| Formula | Space group | System | Functional | Volume [Å3/atom] | measured |
|---|---|---|---|---|---|
| Ti2CN | P4/mmm | - | GFN1-xTB (tight binding) | 9.5 | - |
| zinc-blende BP | F-43m | -1% uniaxial strain along [111] | PBE+D3(BJ) | 11.3 | unstrained BP (F-43m): volume = 11.68 Å³/atom (diffraction) |
| HgZnTe2 | P3m1 | - | PET-OMAD-S (machine-learned potential) | 31.2 | - |
| CaMg2As2 | P-3m1 | at 4 GPa | PBEsol | 21.5 | CaMg2As2 (P-3m1) at ambient pressure: volume = 23.26 Å³/atom (diffraction) |